Within GGA-PBEsol, In<sub>3</sub>GaSbBi<sub>3</sub> in Pmm2, orthorhombic (uniaxially strained by -0.5% along [100]) is found to have a theoretical band gap of 0.00 eV.

Within HSE06@PBE, CdGa<sub>2</sub>Se<sub>4</sub> in I-4, tetragonal (lattice fixed to that of CdGa<sub>2</sub>S<sub>4</sub>) is found to have a theoretical band gap of 2.45 eV. In experiments on unstrained CdGa2Se4 (I-4), the band gap is 2.43 eV.